Crystal & Symmetry & Case & experimental value & Method & Remark & Result \\
\hline
alpha-cristobalite-like carbon dioxide(001) surface & - & film 4.2 angstroms in thickness & - & r2SCAN+D3(BJ) & - & E_vac − E_VBM 9.41 eV \\
CaZn2Sb2 & P-3m1 & - & volume 25.50 Å³/atom (diffraction) & SevenNet-l3i5 (machine-learned potential) & - & cell volume per atom 26.2 Å^3/atom \\
NiPdGe(100) surface & P4/nmm & film 5.4 angstroms in thickness & - & r2SCAN & - & vacuum work function 4.64 eV \\
WC-type vanadium mononitride & P-6m2 & - & - & PBE & doubtful & density of electronic states g(E) within roughly 0.2 eV on either side of the Fermi level 0.157 states/eV per atom \\
GaAl5As6 & P3m1 & Zn substituting for Al (site 4 of 5), 1 in 15 & - & vdW-DF & doubtful: it includes the strain energy of another functional's geometry & energy of substitution 1.49 eV \\
InAlZnSe₄ & I-4 & - & - & PBE & - & formation enthalpy -0.72 eV/atom \\
SnMg₃Si₂N₆ & P31m & - & - & PET-OMat-S+D3(BJ) (machine-learned potential) & - & cell volume per atom 11.7 Å^3/atom \\
ordered W₀.₅Mo₀.₅SSe & P3m1 & Bi_Se (site 1 of 4), substituted fraction x = 1/12 & - & PBE+D3(BJ) & - & energy of substitution 2.06 eV \\
AlNbTiC & P-3m1 & neutral Cᵢ, 32-atom simulation cell & - & r2SCAN & - & density of electronic states g(E) within roughly 0.4 eV on either side of the Fermi level 0.357 states/eV per atom \\
MgZnO2 & P4/mmm & (110) surface, 8.5 Å film & - & PBE+D3 & - & E_vac − E_VBM 4.55 eV \\
karrooite (MgTi2O5) & Cmcm & (001) surface, 9.9 Å film & - & SevenNet-l3i5+D3(BJ) (machine-learned potential) & - & surface energy γ 1.40 J/m^2 \\
InGaAlAs3 & - & (010) film, about 10 Å thick ({100} on the underlying tetragonal axes), with Sb for the outermost As & - & PW91 & - & E_vac − E_CBM 4.12 eV \\
Hf2Si3C5 & Cm & Ta substituting for Hf (site 1 of 2), 1 in 6 & - & r2SCAN & doubtful: the moment doesn't fit the electron count, so bands are partly filled on this k-mesh & net spin magnetization integrated over the cell 0.877 Bohr magnetons; largest single-site spin moment (m_max) 0.144 Bohr magnetons \\
r-BN & R3m & sheet, 1 layer & - & rev-vdW-DF2 & - & mean nearest-neighbour distance 1.450 Å; thickness between the outermost atoms 0.000 Å; lattice parameter a 2.511 Å \\
α-molybdic oxide & Pnma & two-dimensional structure, 2 layers thick & MoO3 (Pnma): electron affinity 6.4 eV & LDA & - & E_vac − E_CBM 6.97 eV \\
ordered Si₀.₅Ge₀.₃₇₅Sn₀.₁₂₅ & Cm & - & - & rev-vdW-DF2 & - & density of electronic states g(E) within roughly 0.4 eV on either side of the Fermi level 0.106 states/eV per atom \\